Compound & Symmetry & System & experimental value & Method & Result \\
\hline
(10-14)-oriented Cu2GaAlO4 surface & #166 & - & - & r²SCAN & ionization energy 4.81 eV \\
CuPt-ordered GaAlAs2 & - & - & - & HSE & magnetic moment 0.00 μB/atom \\
LiBO2 & #167 & - & LiBO2 (P21/c): optical gap 7.56 eV (vacuum-UV transmission cutoff) & HSE & calculated smallest valence-to-conduction band separation at the same k-point 6.35 eV \\
MgBe2Cl6 & #60 & temperature: 300 & - & r²SCAN & lattice contribution to the c-axis thermal conductivity at 300 K from Boltzmann transport theory at the r2SCAN level 1.17 W m⁻¹ K⁻¹ \\
TaON & #61 & - & TaON (phase not stated): band gap 2.4 eV (approximate) & HSE & calculated band gap E_g 3.36 eV \\
Zn3Ge2Te5 & R3m & - & - & r2SCAN+rVV10 & V/N 27.7 Å³ per atom \\
NF3·HF & P-1 & - & - & HSE & calculated smallest valence-to-conduction band separation at the same k-point 8.87 eV \\
HgCd2 & P63/mmc & (11-20) surface & - & r2SCAN+rVV10 & γ_surf 0.64 J m-2 \\
LiY2Mg2AlB12 & Pmm2 & - & - & r²SCAN & formation energy -0.41 eV/atom \\
Na4Pd2O & #51 & - & - & r²SCAN & V/N 17.5 Å³ per atom \\
TiNbO3N & #4 & - & - & r²SCAN & calculated smallest valence-to-conduction band separation at the same k-point 2.59 eV \\
Cs3K2BaNi6O12 & #2 & - & - & r2SCAN+U & maximum magnetic moment on an individual atom 1.60 μB; saturation magnetic polarisation J_s 0.00 T; lowest energy among non-FM spin configurations, referenced to FM -17.5 meV per magnetic atom \\
Ag2CdGeSe4 & #82 & - & - & r²SCAN & magnetic moment 0.00 μB/atom \\
defect stannite HgIn2Te4 & - & - & HgIn2Te4 (I-4): volume 33.81 Å³/atom (diffraction) & r2SCAN+rVV10 & V/N 35.0 Å³ per atom \\
Li4Cu8GeSi3 & #221 & - & - & r²SCAN & calculated density 6.10 g/cm^3; energy relative to the most stable decomposition products 26 meV atom⁻¹; cohesive energy 3.66 eV/atom; total DOS at the Fermi energy 0.23 per eV per atom \\
Ag2Cd2GaAsTe6 & Cm & - & - & r²SCAN & calculated density 5.78 g/cm^3; energy relative to the most stable decomposition products 41 meV atom⁻¹; cohesive energy 2.54 eV/atom \\
Ba5SrTe2O12 & #88 & - & - & r2SCAN+rVV10 & calculated density 6.33 g/cm^3; energy relative to the most stable decomposition products 39 meV atom⁻¹; cohesive energy 5.18 eV/atom \\
LiAuGa2Te4 & #121 & temperature: 600, bands: hse06, carriers: electrons, doping: 19 & - & strained cells' levels (r2SCAN, without spin-orbit coupling) & electron deformation potential 3.8 eV \\
(101)-oriented CsTaI6 surface & #15 & - & - & r2SCAN+rVV10 & γ_surf 0.19 J m-2 \\
Fe3Co & #123 & - & - & r²SCAN & V/N 11.5 Å³ per atom \\
SiP4Se2 & #2 & - & - & r2SCAN+rVV10 & formation energy -0.18 eV/atom \\
Cs5V2Se6 & #12 & - & - & GGA-PBEsol & formation energy -1.02 eV/atom \\
CoS & #186 & - & - & r²SCAN & magnetic moment 0.00 μB/atom \\
LuCuO3 & #40 & - & - & r2SCAN+U & V/N 11.6 Å³ per atom \\